Relaxed structures from a DFT study of As on O's site in PbZrO3 (Pbam)

They can include metastable forms and reference structures, such as a clean host or a free molecule. Learned potentials proposed many of the starting structures, and made any amorphous part.

A periodic cell (AsO47Pb16Zr16, charge +5), relaxed in r2SCAN with forces of up to 0.15 eV/Å left:
80
Lattice="-5.9157 0 8.2202 5.9157 0 8.2202 0 11.8259 0" pbc="T T T"
O 0.2 2.695 1.922
O -0.197 9.13 1.921
Zr 1.382 4.444 2.009
Zr -1.383 7.388 2.01
O -0.001 5.914 2.272
Pb 2.031 1.842 3.85
Pb -2.038 9.984 3.875
As 0.003 11.823 3.995
O -1.339 1.468 4.086
O 1.678 4.08 4.101
O -1.676 7.745 4.101
O 1.337 10.361 4.085
Pb -1.789 4.611 4.157
Pb 1.788 7.216 4.16
O 0.003 0.002 5.734
O 2.996 5.862 5.789
O -2.993 5.962 5.79
O 0.001 5.913 5.861
O -3.082 0.124 6.067
O 3.087 11.697 6.072
Zr 4.421 1.474 6.234
Zr -1.589 1.561 6.207
Zr 1.394 4.425 6.16
Zr -1.391 7.401 6.16
Zr 1.59 10.266 6.209
Zr -4.425 10.354 6.239
O -2.789 3.141 6.327
O 2.785 8.682 6.322
O -0.102 8.958 6.448
O 0.099 2.873 6.453
O 3.035 2.98 6.464
O -3.036 8.846 6.454
Pb 1.284 1.592 8.102
Pb 4.135 4.533 8.069
Pb -4.132 7.291 8.064
Pb -1.282 10.237 8.103
O -1.185 1.053 8.163
O -4.172 4.719 8.211
O 1.761 4.865 8.185
O -1.759 6.963 8.182
O 4.168 7.108 8.211
O 1.186 10.768 8.164
O 4.81 1.045 8.279
Pb -4.58 1.514 8.25
Pb -1.729 4.438 8.261
Pb 1.728 7.388 8.261
Pb 4.573 10.313 8.257
O -4.811 10.779 8.278
O 0.107 2.865 9.937
O 3.06 3.094 9.925
O -3.06 8.729 9.926
O -0.109 8.962 9.94
O -2.878 2.954 10.144
O 2.877 8.871 10.145
Zr -1.413 1.43 10.181
Zr 4.277 1.625 10.19
Zr -4.276 10.199 10.186
Zr 1.417 10.393 10.183
O -3.073 0.068 10.342
Zr 1.401 4.431 10.259
Zr -1.401 7.395 10.259
O 3.075 11.756 10.345
O 0 5.913 10.404
O -2.96 5.864 10.609
O 2.96 5.961 10.612
O 0.001 0.001 10.739
O -1.622 1.732 12.335
O 1.604 4.172 12.293
Pb -1.681 4.589 12.265
Pb 1.68 7.237 12.269
O -1.605 7.652 12.292
O 1.616 10.094 12.335
Pb 1.338 1.323 12.478
Pb -1.333 10.499 12.481
O 0.002 0.003 13.909
Zr 1.395 4.407 14.34
O 0.004 5.917 14.268
Zr -1.396 7.418 14.341
O 0.172 2.775 14.537
O -0.179 9.057 14.532

A periodic cell (AsO47Pb16Zr16, charge +4, atomic moments summing to 0.7 μB), relaxed in r2SCAN with forces of up to 0.15 eV/Å left:
80
Lattice="-5.9157 0 8.2202 5.9157 0 8.2202 0 11.8259 0" pbc="T T T"
O 0.042 2.896 1.934
O -0.337 9.225 1.955
As 1.216 1.519 2.069
Zr 1.438 4.596 2.107
Zr -1.436 7.422 2.056
O 0.091 6.047 2.165
O -1.307 1.478 4.008
O 1.668 4.139 4.133
Pb -1.838 4.491 4.113
O -1.639 7.75 4.109
O 1.232 10.233 4.056
Pb -1.207 10.197 4.157
Pb 1.778 7.388 4.311
Pb 1.505 1.551 4.825
O 3.035 5.849 5.843
O -2.813 5.761 5.902
O 0.098 6.027 5.988
O 0.112 0.093 6.072
Zr -1.524 1.426 6.05
Zr -4.407 10.237 6.149
O -2.931 11.736 6.128
O 3.02 11.759 6.103
Zr 1.406 4.5 6.191
Zr -1.443 7.39 6.156
O 2.696 8.642 6.231
Zr 1.529 10.32 6.167
Zr 4.413 1.454 6.27
O 0.102 2.891 6.347
O -2.869 2.969 6.304
O -0.243 9.07 6.254
O 3.071 3.024 6.41
O -3.155 8.67 6.408
Pb -4.438 1.297 7.563
Pb -1.773 4.444 8.042
Pb -4.204 7.311 8.124
O -1.281 1.186 8.219
Pb 4.11 4.502 8.229
O -4.122 4.718 8.243
O 1.753 4.843 8.232
O -1.753 7.02 8.213
O 4.117 7.134 8.229
Pb 1.67 7.426 8.249
Pb -1.242 10.337 8.167
Pb 4.625 10.365 8.2
O 1.201 10.499 8.221
O -4.778 10.606 8.247
O 4.748 1.07 8.309
Pb 1.064 1.453 8.256
O 2.903 2.998 10.002
O -0.081 2.988 10.065
O -3.223 8.568 10.072
Zr 4.127 1.524 10.244
O -3.282 2.605 10.154
O 2.641 8.588 10.164
O -0.311 9.083 10.151
Zr -4.307 10.163 10.234
Zr -1.49 1.367 10.297
Zr 1.331 4.455 10.278
Zr -1.428 7.343 10.267
Zr 1.52 10.318 10.265
O 3.094 11.631 10.318
O 0.201 6.136 10.41
O -2.89 11.669 10.355
O 0.124 0.11 10.509
O -2.754 5.662 10.561
O 3.084 5.819 10.623
Pb 1.727 7.371 12.16
Pb 1.076 1.493 12.328
O 1.595 4.17 12.315
O -1.63 7.7 12.326
O 1.286 10.02 12.331
Pb -1.18 10.172 12.299
O -1.362 1.715 12.363
Pb -1.771 4.401 12.457
O 0.147 0.121 14.152
O 0.057 5.972 14.341
Zr 1.4 4.449 14.367
Zr -1.413 7.385 14.399
O 0.099 2.888 14.549
O -0.249 9.062 14.53

A periodic cell (AsO47Pb16Zr16, charge +6, atomic moments summing to 0.9 μB), relaxed in r2SCAN with forces of up to 0.11 eV/Å left:
80
Lattice="-5.9157 0 8.2202 5.9157 0 8.2202 0 11.8259 0" pbc="T T T"
O -0.1 8.942 1.765
Zr -1.403 7.35 1.974
O -0.231 5.645 2.085
O -0.132 0.005 2.374
Pb -1.53 4.565 3.95
Pb -1.905 9.974 3.852
O -1.167 1.575 4.05
O 1.174 4.177 4.033
As 0.315 0.329 4.083
Pb 2.279 2.14 4.133
O -1.619 7.666 4.077
O 1.243 10.52 4.078
Pb 1.891 7.456 4.176
O -0.201 11.733 5.746
O 2.819 6.027 5.76
O -3.177 6.146 5.92
O 2.936 0.091 6.033
Zr 1.415 4.513 6.134
O -3.207 0.298 6.209
Zr -1.584 1.612 6.178
O 3.113 3.102 6.169
O -2.71 3.261 6.241
O -0.204 5.779 6.187
Zr -1.419 7.451 6.151
Zr 4.48 1.492 6.296
O 2.894 8.849 6.321
Zr 1.558 10.339 6.255
O 0.155 2.851 6.442
O -2.933 8.989 6.439
O -0.012 8.891 6.454
Pb -1.506 4.588 8.027
Pb -4.147 7.418 7.988
O -1.207 1.142 8.146
Pb -4.451 1.399 8.092
Pb 1.257 1.588 8.094
Pb 4.252 4.563 8.149
Pb -1.321 10.294 8.089
O -4.241 4.724 8.216
O 1.812 4.742 8.183
O -1.778 7.029 8.201
O 4.134 7.028 8.176
Pb 1.696 7.389 8.235
Pb 4.685 10.207 8.235
O -4.749 10.83 8.221
O 1.157 10.834 8.163
O 4.809 1.378 8.324
O -0.024 8.876 9.847
O 0.203 2.8 9.997
O -2.993 8.865 10.031
O 2.959 8.93 10.065
Zr 4.129 1.41 10.225
Zr -1.447 1.481 10.154
O -2.997 2.989 10.243
Zr 1.456 4.434 10.245
Zr -4.296 4.674 10.24
Zr -1.399 7.459 10.224
Zr -4.336 10.309 10.153
Zr 1.362 10.354 10.21
O 2.774 0.069 10.316
O 3.293 3.242 10.26
O -2.971 0.047 10.386
O -0.09 5.838 10.351
O 2.852 6.035 10.576
O -3.04 6.076 10.645
O -0.13 11.743 10.662
O -1.337 1.74 12.318
O 1.33 4.274 12.306
Pb 1.69 7.22 12.255
O -1.574 7.655 12.302
O 1.61 10.089 12.304
Pb -1.513 10.681 12.323
Pb 1.137 1.525 12.398
Pb -1.275 4.717 12.352
O -0.119 11.753 13.992
O -0.196 5.769 14.248
Zr 1.474 10.396 14.335
Zr 1.47 4.45 14.378
Zr -1.404 7.454 14.351
O 0.309 2.701 14.489
O -0.019 8.909 14.719

A periodic cell (AsO47Pb16Zr16, charge -1), relaxed in r2SCAN with forces of up to 0.25 eV/Å left:
80
Lattice="-5.9157 0 8.2202 5.9157 0 8.2202 0 11.8259 0" pbc="T T T"
O -0.411 3.419 1.944
O -0.186 9.08 1.887
Zr -1.373 7.389 2.049
Zr 1.354 4.386 2.076
O 0.259 6.167 2.204
As 0.469 0.504 2.427
Pb -1.087 10.471 3.929
Pb 1.739 7.289 4.033
O -1.918 1.916 4.108
O 1.641 4.109 4.11
Pb -1.696 4.488 4.124
O -1.609 7.628 4.083
O 1.522 9.873 4.104
Pb 1.567 1.571 4.652
O 0.01 0.02 5.783
O -2.966 5.893 5.829
O 2.997 5.888 5.792
O 0.023 5.942 5.912
Zr -1.561 1.479 6.107
Zr -1.394 7.393 6.15
Zr -4.349 10.297 6.137
Zr 1.538 10.278 6.147
O 3.011 11.729 6.127
O -2.967 11.809 6.052
Zr 4.366 1.47 6.229
Zr 1.399 4.49 6.219
O 0.064 2.898 6.273
O -3.136 8.672 6.256
O 3.101 3.117 6.404
O -0.115 8.948 6.359
O -2.879 3.031 6.531
O 2.819 8.726 6.467
Pb -4.641 1.362 8.037
Pb -4.189 7.279 8.12
O -1.287 1.137 8.193
O 4.61 1.361 8.236
O -4.245 4.774 8.237
O 1.641 4.91 8.207
O -1.727 7.076 8.202
O 4.183 7.085 8.229
Pb 1.752 7.468 8.244
Pb -1.234 10.356 8.189
O -4.528 10.473 8.217
O 1.169 10.609 8.213
Pb -1.819 4.246 8.328
Pb 4.157 4.402 8.262
Pb 4.792 10.404 8.254
Pb 1.125 1.444 8.394
O 2.745 2.997 9.745
O -3.028 2.853 9.946
O -0.099 3.014 9.995
O -3.228 8.381 10.087
O 2.756 8.704 10.09
O -0.288 9.111 10.121
Zr -4.158 10.134 10.245
Zr -1.571 1.392 10.289
Zr 4.134 1.657 10.289
Zr 1.357 4.463 10.284
Zr -1.399 7.329 10.256
Zr 1.532 10.361 10.26
O -2.475 11.34 10.302
O 3.074 11.72 10.317
O 0.257 0.272 10.423
O 0.167 6.087 10.489
O -2.778 5.717 10.627
O 3.1 5.78 10.566
O -1.429 1.64 12.321
O 1.652 4.064 12.304
Pb 1.859 7.362 12.334
O -1.609 7.777 12.327
O 1.265 10.123 12.305
Pb -1.206 10.205 12.329
Pb -1.81 4.445 12.432
Pb 1.18 1.474 12.467
O 0.036 5.953 14.228
O 0.073 0.063 14.303
Zr 1.428 4.432 14.365
Zr -1.423 7.394 14.388
O 0.106 2.873 14.457
O -0.176 9.017 14.582

A periodic cell (AsO47Pb16Zr16, charge +3), relaxed in r2SCAN with forces of up to 0.39 eV/Å left:
80
Lattice="-5.9157 0 8.2202 5.9157 0 8.2202 0 11.8259 0" pbc="T T T"
O -0.004 2.902 1.974
O -0.311 9.193 1.984
Zr 1.436 4.558 2.102
Zr -1.425 7.417 2.052
O 0.078 6.013 2.194
As 1.157 1.49 2.263
O -1.373 1.481 3.997
O 1.703 4.084 4.146
Pb -1.841 4.477 4.097
O -1.649 7.74 4.11
O 1.258 10.24 4.057
Pb -1.189 10.195 4.161
Pb 1.767 7.386 4.295
Pb 1.611 1.581 4.847
O 3.011 5.892 5.79
O -2.812 5.75 5.916
O 0.111 0.086 6.036
Zr -1.53 1.421 6.035
O 0.108 6.03 5.99
Zr -4.398 10.254 6.142
O -2.914 11.717 6.12
Zr 4.388 1.461 6.245
Zr 1.426 4.508 6.206
Zr -1.443 7.384 6.151
O 2.67 8.615 6.244
O -0.244 9.062 6.249
Zr 1.546 10.329 6.16
O 3.18 11.573 6.189
O -2.861 2.978 6.301
O 0.077 2.931 6.36
O -3.17 8.656 6.397
O 3.201 3.174 6.51
Pb -4.472 1.294 7.674
Pb -1.773 4.417 7.988
Pb -4.197 7.316 8.125
O -1.267 1.167 8.211
Pb 1.048 1.451 8.249
Pb 4.154 4.473 8.239
O -4.145 4.718 8.242
O 1.753 4.878 8.237
O -1.758 7.03 8.21
O 4.12 7.161 8.226
Pb 1.672 7.428 8.246
Pb -1.242 10.336 8.15
Pb 4.592 10.389 8.157
O 1.189 10.515 8.213
O -4.766 10.59 8.228
O 4.721 1.095 8.27
O -0.087 2.992 10.034
O 2.899 3.012 9.984
O -3.216 8.583 10.048
O -3.323 2.563 10.069
O -0.296 9.071 10.129
Zr 4.119 1.53 10.216
O 2.647 8.596 10.169
Zr -4.311 10.177 10.219
Zr -1.513 1.377 10.286
Zr 1.322 4.461 10.271
Zr -1.432 7.352 10.265
Zr 1.51 10.323 10.261
O 3.083 11.633 10.285
O 0.169 6.119 10.43
O -2.861 11.638 10.371
O 0.113 0.11 10.514
O -2.792 5.689 10.584
O 3.063 5.836 10.638
Pb 1.733 7.388 12.147
O 1.596 4.164 12.31
O -1.638 7.723 12.319
O 1.3 10.031 12.323
Pb -1.192 10.205 12.314
Pb 1.09 1.48 12.361
O -1.38 1.731 12.351
Pb -1.747 4.443 12.463
O 0.141 0.124 14.131
O 0.028 5.952 14.327
Zr 1.391 4.432 14.362
Zr -1.416 7.395 14.393
O 0.11 2.864 14.529
O -0.261 9.075 14.512

A periodic cell (AsO47Pb16Zr16, charge +3), relaxed in r2SCAN with forces of up to 0.16 eV/Å left:
80
Lattice="-5.9157 0 8.2202 5.9157 0 8.2202 0 11.8259 0" pbc="T T T"
O -0.344 9.155 1.925
O 0.165 2.789 1.954
Zr -1.432 7.36 2.051
As 1.327 1.303 2.161
O 0.044 5.933 2.171
O -1.465 1.613 4.069
O 1.671 4.081 4.119
Pb -1.797 4.457 4.1
O -1.644 7.764 4.104
O 1.206 10.137 4.064
Pb 1.78 7.306 4.17
Pb -1.205 10.141 4.182
Pb 1.405 1.59 4.856
O -2.891 5.832 5.781
O 2.994 5.875 5.84
O 0.051 5.984 5.932
O 2.888 0.024 5.983
O 0.037 0.07 6.009
Zr -1.577 1.41 6.091
Zr 4.388 1.444 6.219
Zr 1.415 4.514 6.17
Zr -1.442 7.359 6.184
Zr 1.493 10.296 6.157
O 0.111 2.851 6.259
O 2.966 2.936 6.331
O -3.19 8.648 6.34
O -0.271 9.064 6.261
O -2.999 11.768 6.252
O -2.935 2.943 6.446
O 2.74 8.704 6.365
Pb -4.556 1.315 7.597
Pb -1.703 4.318 8.145
Pb -4.215 7.281 8.145
O -1.291 1.274 8.248
Pb 4.141 4.447 8.15
O -4.095 4.79 8.229
O 1.766 4.787 8.217
O -1.775 7.02 8.219
O 4.12 7.058 8.229
Pb 1.739 7.46 8.22
Pb 4.615 10.315 8.189
O 1.179 10.524 8.216
O -4.803 10.58 8.249
O 4.692 1.087 8.252
Pb -1.257 10.377 8.264
Pb 1.089 1.398 8.39
O 3.1 3.083 10.001
O -3.18 8.614 10.041
O 0.189 2.799 10.15
O -2.512 3.391 10.106
O 2.698 8.648 10.092
O -0.29 9.063 10.153
Zr -4.362 10.13 10.233
Zr -1.664 1.48 10.283
Zr 4.247 1.523 10.252
Zr 1.405 4.445 10.277
Zr -4.413 4.492 10.297
Zr -1.429 7.342 10.27
Zr 1.534 10.323 10.272
O 3.013 11.739 10.32
O 0.009 5.912 10.442
O -2.83 11.535 10.351
O 0.035 0.079 10.457
O 3.011 5.865 10.667
O -2.983 5.963 10.742
Pb 1.086 1.476 12.164
Pb -1.741 4.381 12.244
Pb -1.204 10.232 12.191
O -1.38 1.728 12.332
O 1.633 4.085 12.33
Pb 1.788 7.354 12.291
O -1.623 7.775 12.336
O 1.285 10.066 12.331
O 0.129 0.137 14.196
O 0.087 6.001 14.329
Zr 1.411 4.445 14.364
Zr -1.424 7.378 14.365
Zr 1.477 10.233 14.38
O 0.048 2.92 14.633
O -0.251 9.049 14.585

A periodic cell (AsO47Pb16Zr16, charge +5), relaxed in r2SCAN with forces of up to 0.16 eV/Å left:
80
Lattice="-5.9157 0 8.2202 5.9157 0 8.2202 0 11.8259 0" pbc="T T T"
As 1.283 1.553 1.926
O 0.091 2.872 1.914
O -0.348 9.239 1.961
Zr 1.444 4.631 2.115
Zr -1.443 7.438 2.059
O 0.08 6.058 2.159
O -1.29 1.458 4.018
O 1.655 4.16 4.121
Pb -1.842 4.507 4.083
O -1.647 7.722 4.115
O 1.213 10.234 4.053
Pb -1.214 10.19 4.156
Pb 1.775 7.391 4.319
Pb 1.445 1.537 4.762
O 3.045 5.83 5.86
O 2.949 -0.001 6.045
O -2.767 5.697 5.959
O 0.116 6.044 6.004
O 0.121 0.105 6.061
Zr -1.523 1.424 6.066
Zr 1.404 4.496 6.18
Zr -1.439 7.388 6.159
O 2.702 8.646 6.232
Zr -4.418 10.214 6.161
Zr 1.525 10.315 6.165
O -2.97 11.764 6.207
Zr 4.386 1.459 6.258
O 0.117 2.855 6.285
O 2.999 2.961 6.312
O -0.243 9.074 6.258
O -2.952 2.879 6.382
O -3.155 8.664 6.408
Pb -4.462 1.287 7.471
Pb -1.794 4.487 8.032
Pb -4.212 7.324 8.135
O -1.246 1.181 8.223
Pb 1.093 1.436 8.237
O 1.754 4.805 8.228
O -1.752 7.023 8.219
O 4.114 7.113 8.234
Pb 1.658 7.409 8.243
Pb -1.244 10.335 8.185
Pb 4.624 10.369 8.214
O 1.203 10.521 8.222
O 4.733 1.066 8.312
Pb 4.107 4.569 8.268
O -4.121 4.737 8.255
O -4.798 10.61 8.263
O -0.041 2.959 10.108
O 2.928 3.007 10.055
O -3.216 8.573 10.088
O -3.25 2.633 10.172
O 2.632 8.578 10.172
O -0.309 9.089 10.162
Zr -4.304 10.163 10.238
Zr -1.458 1.361 10.296
Zr 4.133 1.518 10.254
Zr 1.335 4.454 10.279
Zr -1.426 7.341 10.27
Zr 1.528 10.318 10.266
O 3.092 11.633 10.338
O -2.907 11.698 10.324
O 0.213 6.142 10.403
O 0.124 0.086 10.529
O -2.742 5.669 10.565
O 3.104 5.801 10.589
Pb 1.706 7.387 12.147
Pb 1.087 1.523 12.289
O 1.609 4.198 12.331
O -1.614 7.696 12.332
O 1.282 10.004 12.342
Pb -1.177 10.16 12.269
O -1.341 1.706 12.363
Pb -1.777 4.392 12.462
O 0.177 0.15 14.182
Zr 1.395 4.459 14.377
O 0.065 5.979 14.361
Zr -1.414 7.387 14.399
O -0.25 9.066 14.549
O 0.101 2.878 14.587

A periodic cell (AsO47Pb16Zr16, charge +4, atomic moments summing to 0.7 μB), relaxed in r2SCAN with forces of up to 0.16 eV/Å left:
80
Lattice="-5.9157 0 8.2202 5.9157 0 8.2202 0 11.8259 0" pbc="T T T"
O 0.191 2.713 1.899
O -0.188 9.109 1.896
Zr 1.384 4.429 2.015
Zr -1.384 7.399 2.016
O -0.004 5.91 2.186
As 0 11.823 3.934
Pb 2.052 1.853 3.989
Pb -2.059 9.97 3.999
O -1.368 1.501 4.069
O 1.617 4.173 4.098
Pb -1.785 4.625 4.147
O -1.611 7.652 4.099
O 1.365 10.325 4.069
Pb 1.783 7.202 4.154
O 0.003 0.002 5.701
O -2.99 5.942 5.785
O 2.996 5.88 5.784
O 0.006 5.918 5.928
O -3.046 0.074 6.094
O 3.048 11.75 6.097
Zr -1.59 1.543 6.175
Zr 4.429 1.462 6.245
Zr 1.397 4.429 6.168
Zr -1.395 7.395 6.168
Zr 1.591 10.284 6.176
Zr -4.432 10.364 6.248
O -2.783 3.131 6.335
O 2.777 8.69 6.33
O 0.115 2.863 6.429
O 3.062 3.006 6.415
O -3.066 8.817 6.411
O -0.119 8.967 6.429
Pb 1.255 1.565 8.109
Pb 4.151 4.544 8.087
Pb -4.148 7.28 8.088
Pb -1.256 10.261 8.11
O -1.169 1.073 8.152
Pb -1.726 4.415 8.245
O -4.147 4.738 8.207
O 1.776 4.864 8.191
O -1.774 6.965 8.191
O 4.145 7.088 8.208
Pb 1.723 7.409 8.246
O 1.169 10.75 8.152
O 4.822 1.042 8.287
Pb -4.58 1.504 8.256
Pb 4.577 10.321 8.259
O -4.823 10.783 8.286
O 0.123 2.86 9.94
O 3.062 3.092 9.929
O -3.06 8.735 9.932
O -0.124 8.967 9.943
O -2.836 3.011 10.144
Zr -1.445 1.432 10.186
Zr 4.272 1.622 10.2
O 2.837 8.816 10.151
Zr -4.272 10.204 10.199
Zr 1.445 10.394 10.186
O -3.073 0.087 10.323
Zr 1.403 4.43 10.252
Zr -1.403 7.396 10.253
O 3.071 11.74 10.325
O 0.004 5.915 10.423
O 0.001 0.002 10.647
O -2.959 5.89 10.621
O 2.959 5.936 10.625
O -1.434 1.729 12.331
O 1.59 4.145 12.296
Pb -1.69 4.585 12.253
Pb 1.688 7.238 12.255
O -1.589 7.682 12.296
O 1.428 10.1 12.332
Pb 1.194 1.401 12.436
Pb -1.19 10.419 12.437
O 0.002 0.003 13.982
Zr 1.404 4.409 14.347
O 0.004 5.917 14.281
Zr -1.404 7.416 14.348
O 0.189 2.779 14.566
O -0.197 9.054 14.565

A periodic cell (AsO95Pb32Zr32, charge -1), relaxed in r2SCAN with forces of up to 0.21 eV/Å left:
160
Lattice="0 11.8259 -8.2202 0 -11.8259 -8.2202 -11.8314 0 -8.2202" pbc="T T T"
As -11.827 -0.005 -22.209
O -10.239 4.099 -20.553
O -10.136 -2.004 -20.533
Pb -10.408 1.482 -20.283
O -11.83 0 -18.916
O -5.899 0.02 -18.872
O -11.818 -5.914 -18.61
O -8.892 0.005 -18.649
Zr -10.402 -7.418 -18.483
Zr -10.285 -1.525 -18.523
Zr -7.435 1.474 -18.5
Zr -10.423 4.463 -18.503
O -11.717 -8.946 -18.259
O -11.643 2.795 -18.325
O -5.763 2.835 -18.316
O -6.093 -2.812 -18.236
O -8.708 3.066 -18.243
O -9.027 -3.094 -18.134
Pb -4.712 1.463 -16.462
O -7.558 7.002 -16.46
Pb -10.212 7.434 -16.518
Pb -7.701 -7.432 -16.386
O -10.056 -7.021 -16.436
O -7.686 -4.819 -16.432
Pb -10.083 -4.411 -16.406
Pb -7.14 -1.544 -16.442
O -10.652 -1.145 -16.446
O -4.752 -1.064 -16.447
O -7.087 1.133 -16.443
O -1.495 1.385 -16.44
Pb -10.609 1.488 -16.414
Pb -7.702 4.369 -16.449
O -10.07 4.748 -16.444
Pb -10.718 -10.271 -16.174
O -11.793 8.746 -14.773
O -8.875 -8.934 -14.686
O -6.024 -2.873 -14.693
O -2.952 -2.889 -14.687
O -8.708 3.041 -14.682
O -2.766 3.429 -14.665
O -9.053 8.408 -14.679
O -9.048 -3.099 -14.614
O -11.613 2.769 -14.613
O -5.7 2.776 -14.563
Zr -7.411 -10.36 -14.374
Zr -10.444 -7.35 -14.356
Zr -4.503 -7.374 -14.381
Zr -7.327 -4.453 -14.381
Zr -10.302 -1.471 -14.392
Zr -4.421 -1.469 -14.373
Zr -7.459 1.451 -14.374
Zr -1.851 1.694 -14.372
Zr -10.39 4.412 -14.372
Zr -4.539 4.477 -14.4
Zr -7.292 7.346 -14.397
Zr -9.984 10.13 -14.369
O -11.827 -5.844 -14.258
O -3.289 0.273 -14.272
O -8.55 11.555 -14.269
O -5.919 -5.918 -14.188
O -8.926 0.026 -14.24
O -8.816 -5.984 -14.062
O -3.022 -5.838 -14.066
O -5.926 5.901 -14.088
O -6.032 -0.078 -13.981
O -8.803 5.794 -13.985
O -3.043 6.041 -13.99
O -4.277 -7.71 -12.354
O -7.554 -4.118 -12.353
Pb -1.811 4.523 -12.352
Pb -4.691 -10.41 -12.266
O -7.299 -10.02 -12.337
Pb -1.822 -7.494 -12.269
Pb -7.676 -7.3 -12.291
Pb -4.156 -4.529 -12.286
Pb -10.008 -4.339 -12.268
O -1.593 -4.102 -12.332
O -10.514 -1.843 -12.342
O -4.53 -1.807 -12.337
Pb -7.143 -1.416 -12.263
Pb -10.678 1.467 -12.335
Pb -4.782 1.481 -12.339
O -7.304 1.818 -12.318
O -1.695 2.004 -12.314
O -10.201 4.037 -12.319
O -4.268 4.085 -12.319
Pb -7.684 4.466 -12.3
Pb -10.022 7.296 -12.343
Pb -4.149 7.355 -12.288
O -7.564 7.74 -12.32
O -4.526 10.002 -12.319
Pb -7.05 10.346 -12.332
Pb -1.424 -1.489 -12.059
O -5.933 -0.023 -10.65
O -8.839 -5.967 -10.643
O -5.914 -5.913 -10.6
O -2.99 -5.863 -10.643
O -8.857 5.902 -10.645
O -2.974 5.92 -10.642
O -8.814 -0.056 -10.501
O -2.936 -0.012 -10.427
O -5.917 5.912 -10.408
O -0.009 5.913 -10.39
Zr -4.509 -7.384 -10.261
Zr -1.408 -4.468 -10.281
Zr -7.322 -4.446 -10.26
Zr -4.396 -1.475 -10.279
Zr -7.473 1.474 -10.264
Zr -1.548 1.522 -10.305
Zr -4.494 4.439 -10.268
Zr -7.339 7.383 -10.268
Zr -1.429 7.412 -10.262
Zr -4.358 10.349 -10.265
Zr -1.538 -10.369 -10.247
O -2.77 -8.67 -10.174
O -9.062 -3.16 -10.17
Zr -10.293 -1.46 -10.245
O -6.072 -2.837 -10.094
O -0.191 -2.796 -10.105
O -3.127 -3.073 -10.022
O -5.743 2.811 -10.014
O -8.697 3.084 -10.002
O -3.138 8.736 -10.004
O -0.12 8.947 -10.045
O -2.809 3.086 -9.911
Pb -1.615 -7.438 -8.299
O -4.273 -7.013 -8.24
O -1.761 -4.754 -8.225
Pb -4.127 -4.37 -8.225
Pb -7.118 -1.468 -8.24
Pb -1.222 -1.492 -8.19
O -10.343 -1.385 -8.219
O -4.745 -1.134 -8.223
O -7.08 1.062 -8.226
O -1.177 1.145 -8.226
Pb -4.69 1.541 -8.223
Pb -1.749 4.407 -8.187
O -4.145 4.815 -8.212
O -1.773 7.02 -8.216
Pb -4.129 7.427 -8.163
Pb -1.115 10.265 -7.954
O -0.035 -8.752 -6.554
O -3.11 -3.031 -6.473
O -5.799 2.864 -6.469
O -0.209 -2.78 -6.397
O -2.776 3.103 -6.392
O -6.12 -2.788 -6.346
Zr -1.442 -4.414 -6.151
Zr -4.371 -1.454 -6.153
Zr -1.529 1.467 -6.173
Zr -1.388 7.347 -6.135
O -2.913 -0.019 -6.021
O -0.012 5.834 -6.036
O -0.003 -0.004 -5.794
O -5.806 0.069 -5.758
O -1.635 -4.042 -4.099
Pb -1.15 -1.471 -4.105
O -1.315 1.842 -4.123
O 0 -0.001 -2.35
O -3.016 0.05 -2.283
